First-principles data

1. Mg3(PO4)2 (P21/c), (120) surface: r2SCAN E_vac − E_VBM 6.76 eV
2. cubic Ga5 La3 O12 (No. 230): r2SCAN bulk modulus 161 GPa
3. monoclinic Ag2 Al2 Se1 Te3 (001) (No. 5): r2SCAN+rVV10 surface energy per unit area 0.47 J m-2
4. pyrochlore Lu2Mn2O7 (211): r2SCAN E_vac − E_VBM 5.33 eV
5. cubic Bi3 Li3 O12 Te2 (No. 230), ion: O, by: vacancy, directions: 1: a learned potential (on structures that it relaxed and DFT didn't) O vacancy migration barrier along the lowest-energy path (machine-learning potential) 1.34 eV
6. ε-Fe2N-type V2C: r2SCAN atomic volume 10.8 Å3/atom [experiment: V2C (Pbcn): volume 10.99 Å³/atom (diffraction)]
7. cubic Nb (No. 223): r2SCAN atomic volume 18.5 Å3/atom [experiment: Nb (Im-3m): volume 18.07 Å³/atom (diffraction)]
8. monoclinic Ag1 Cu1 S4 Si1 Zn1 (120) (No. 14): r2SCAN E_vac − E_VBM 5.08 eV
9. Na3Ga3SiSe8 (P4/nbm): HSE06 calculated bandgap 2.62 eV
10. monoclinic O5 Ti2 V1 (No. 15): r2SCAN+U calculated bandgap 0.60 eV
11. monoclinic Bi1 Ca1 O6 Re1 (No. 4): r2SCAN atomic volume 15.2 Å3/atom
12. rhombohedral F8 S1 (No. 148): r2SCAN r2SCAN-calculated ε_inf 1.75
13. tetragonal As1 Ga1 Ta1 (No. 139): r2SCAN shear modulus of elasticity 88 GPa, Young modulus 221 GPa
14. rhombohedral Al3 B1 C3 (No. 161): HSE06 with spin-orbit coupling difference between the direct and fundamental band gaps (HSE06+SOC) 0.43 eV, spin–orbit lowering of the HSE06 gap Eg 0.00 eV
15. orthorhombic I3 Tm1 (No. 63): HSE06 (remark: 4f levels left out) calculated bandgap 2.78 eV
16. monoclinic Al4 C1 O4 (No. 9): the study of doping limits (r2SCAN, against HSE06's band edges) p-type doping limit relative to the valence band maximum 1.47 eV, n-type doping limit (E_CBM − EF) -0.24 eV
17. trigonal La2 O1 Sn1 (No. 152): HSE06 calculated bandgap 0.16 eV
18. Ac3BiS3 (P213): r2SCAN+rVV10 atomic volume 29.6 Å3/atom
19. monoclinic Ba3 Pt1 S6 Zr1 (No. 9), potassium at the barium position: the study of a defect (r2SCAN, against HSE06's band edges, with one trapped carrier's self-interaction removed) defect formation energy for a midgap Fermi level, minimized over the allowed atomic chemical potentials 0.18 eV
20. monoclinic Ba2 K1 O6 Re1 (No. 14): r2SCAN net magnetization 0.00 μB per atom
21. LuMo(PO4)3 (R-3), (0001) surface: r2SCAN E_vac − E_VBM 8.04 eV
22. tetragonal In6 N4 Ni13 Pd4 Pt1 (No. 123): r2SCAN bulk modulus 185 GPa
23. orthorhombic Cu2 O7 Th1 Ti2 (No. 63): HSE06 net magnetization 0.00 μB per atom
24. cubic Bi4 Se12 Si3 (No. 220): r2SCAN+rVV10 formation energy from the elements -0.29 eV per atom
25. tetragonal P4 Si1 Sn1 Zn2 (No. 82): r2SCAN+rVV10 atomic volume 20.5 Å3/atom
26. tetragonal Ca4 Mg5 O4 Rh2 (No. 139): r2SCAN+rVV10 bulk modulus 88 GPa
27. HgCd3O4 (Pmn21), O vacancy: a hydrogen-like model (on r2SCAN's band mass) (remark: a hydrogen-like estimate) HSE06-calculated depth of the deepest anion vacancy defect level, measured from the nearer of the VBM and CBM 0.01 eV, donor ionisation energy EC − ED calculated with HSE06 0.00 eV
28. monoclinic Ge1 Ni4 Si1 (No. 11): r2SCAN atomic volume 11.1 Å3/atom
29. RhSiSe3 (R-3), interstitial H: the study of a defect (r2SCAN+rVV10, against HSE06's band edges) defect formation energy for a midgap Fermi level, minimized over the allowed atomic chemical potentials 1.46 eV
30. tetragonal Ge1 La1 Ni1 (No. 129): r2SCAN net magnetization 0.00 μB per atom
31. AgI (P-3m1), (01-13) surface: r2SCAN+rVV10 surface energy per unit area 0.21 J m-2
32. orthorhombic Ga1 Ni1 Pt2 (No. 69): r2SCAN net magnetization 0.21 μB per atom